DFT results

ThGeSe (I4/mmm) by AM05 (remark: doubtful) => D(E) averaged from about 0.4 eV below to about 0.4 eV above E_F 0.214 states/eV per atom
chalcopyrite CuInS2 (I-42d), (110) surface, 9.9 Å film by HSE06 => CBM depth below vacuum 4.25 eV; vs measured: CuInS2 (chalcopyrite, I-42d): electron affinity = 4.04 eV
Mo₆IrCu (P4/mmm), neutral Mo vacancy (next to 4 Ir and 8 Mo), 32-atom cell, from the pure elements by r²SCAN (remark: doubtful: it includes the strain energy of another functional's geometry) => E_f 2.41 eV
TiS (P-6m2), neutral S vacancy, 36-atom cell, Ti-rich by r²SCAN => E_f 1.42 eV
ordered Hf₀.₅Zr₀.₅O₂ (P2₁), neutral O vacancy (site 3 of 4), 24-atom cell by PBEsol => mean radial shift ⟨Δr⟩ of the defect's first neighbours (negative if inward) 0.000 angstrom, maximum host-atom displacement 0.068 angstrom
ZnO (zinc oxide), (10-10)-oriented surface, 8.4 Å film by HSE06@PBE => CBM depth below vacuum 4.64 eV; vs measured: electron affinity = 4.6 eV ((10-10) face)
Al4N3P (P3m1), S substituting for P, 1 in 4 by PBE+D3 => D(E) averaged from about 0.4 eV below to about 0.4 eV above E_F 0.111 states/eV per atom
Cd3SeTe2 (P3m1), (11-20) surface, 6.9 Å film by PBE => surface formation energy 0.22 J/m²
InS (indium monosulfide) (C2/m), atomically thin sheet, 2 layers by PBEsol+D3(BJ) => CBM depth below vacuum 3.92 eV
WMo3S8 (Pmm2), neutral S vacancy (site 2 of 4), 24-atom cell, from the pure elements by PBE+D3(BJ) => E_f 3.36 eV
RuNbO₄ (Cmmm), Cl on the O site (next to 2 Nb and 1 Ru), 1 in 16 by SevenNet-l3i5 (machine-learned potential) => ΔE_sub 2.73 eV
ordered AlSb₀.₂₅As₀.₇₅ (P-43m), neutral Sb vacancy, 32-atom cell by PBEsol (remark: doubtful: the moment doesn't fit the electron count, so bands are partly filled on this k-mesh) => total magnetic moment per cell 0.869 Bohr magnetons, largest atomic spin magnetic moment 0.041 Bohr magnetons
CdHgZnS3 (P3m1) by PBEsol => directional harmonic mean hole mass ⟨1/m_h*⟩⁻¹ 0.185 m₀, G_VRH 19.91 GPa, E_Hill 54.17 GPa, elastic constant C11 92.35 GPa, elastic constant C12 47.54 GPa
HfS2, sheet by PBE => ionization energy 7.01 eV
tetragonal double perovskite Sr₂GaSbO₆(1 0 0) surface, 11.0 Å film by r²SCAN => ionization energy 6.25 eV
Fe₃AlH (Pm-3m), Cd on the Al site, 14.3% Cd by PBEsol => D(E) averaged from about 0.4 eV below to about 0.4 eV above E_F 0.710 states/eV per atom, spin polarisation of the electronic states near the Fermi level -64.64 %, total magnetic moment per cell 43.79 Bohr magnetons, largest atomic spin magnetic moment 2.112 Bohr magnetons
BaS (barium sulfide) (P6₃/mmc), (11-20)-oriented surface, 4.4 Å film by PBEsol => ionization energy 4.62 eV; vs measured: BaS (cubic, Fm-3m): ionisation energy = 4.9 eV (298 K, photoelectric threshold)
HfZrSe2Te2 (P3m1), neutral H interstitial, 24-atom cell, from the pure elements by TPSS (remark: doubtful: it includes the strain energy of another functional's geometry) => E_f 0.69 eV
ordered SnS₁.₇₅Se₀.₂₅ (R3m), neutral S on the Sn site (next to 6 S), 24-atom cell by HSE06 => theoretical widest band gap in the vicinity of the Fermi level 1.655 eV, theoretical highest occupied to lowest unoccupied eigenvalue gap 1.655 eV
body-centered cubic strontium(0 0 1) surface, 11.7 Å film by PBEsol => D(E) averaged from about 0.2 eV below to about 0.2 eV above E_F 1.355 states/eV per atom
TiWO₅(1 0 0) surface (Pmn2₁), 9.5 Å film by HSEsol => theoretical min. direct gap 2.865 eV
Sc3GaBAl3N8 (Pm) by r²SCAN => crystallographic density D_x 3.678 g/cc, nearest-neighbor distance averaged over all atoms 1.844 angstrom, lattice parameter a 5.659 angstrom, lattice parameter b 3.272 angstrom, unit-cell parameter c 9.960 angstrom, angle β between the conventional lattice vectors a and c 90.64 degrees
MnCoF4, (100) film, about 10 Å thick ({110} on the underlying tetragonal axes), with H for the outermost F by r²SCAN => E_vac − E_F 4.25 eV
Ta₃Al₅ (P4/mmm), neutral Ta vacancy (site 3 of 3), 32-atom cell by r²SCAN => D(E) averaged from about 0.4 eV below to about 0.4 eV above E_F 0.336 states/eV per atom